Simulation summary

[CHGNet 0.3.0 (machine-learned potential)] PtCoOSe (space group R3m, rhombohedral): lowest optical phonon at the zone centre (negative if imaginary) = 63.27 cm⁻¹
[r2SCAN+D3(BJ)] GeSiC2 (space group P-4m2), Sb substituting for Ge, 1 in 8 (remark: doubtful: it includes the strain energy of another functional's geometry): substitution energy = 3.12 eV
[MACE-MPA-0 (machine-learned potential)] MgZn3O4 (space group Pm-3m, cubic), neutral O vacancy defect (next to 2 Mg and 4 Zn), 32-atom host supercell, chemical potentials taken from the elemental phases: defect formation energy = 5.28 eV
[PET-MAD-S 1.6 (machine-learned potential)] TaWS2Se2 (space group P3m1, trigonal), Cl substitutional on S (next to 3 W), sublattice concentration 1/8 (remark: doubtful: it includes the strain energy of another functional's geometry): substitution energy = 0.82 eV
[PET-OMat-S (machine-learned potential)] Li2PbTa2O7 (space group I4/mmm), Zn substituting for Li, 1 in 4: substitution energy = 2.68 eV
[PET-OMat-S (machine-learned potential)] Hf2SSe3 (space group P3m1, trigonal), neutral Hf self-interstitial, 24-atom host supercell, chemical potentials taken from the elemental phases (remark: doubtful: it includes the strain energy of another functional's geometry): defect formation energy = -0.99 eV
[r²SCAN] Fe2As (space group P4/nmm, tetragonal), Zn substitutional on Fe (12-fold site), sublattice concentration 1/16 (remark: doubtful: it includes the strain energy of another functional's geometry): substitution energy = 0.96 eV
[GGA-PBEsol] WP2 (space group Cmc21): lattice constant a = 3.151 Å, lattice constant b = 11.14 Å, lattice constant c = 4.956 Å, density = 9.386 g/cm³, mean distance to the nearest neighbour = 2.265 Å, shortest distance between two atoms = 2.160 Å [experiment: a = 3.168, b = 11.165, c = 4.975 Å (295 K, X-ray diffraction, on the paper's own axes), density 9.17 g/cm³ (MoP2 type)]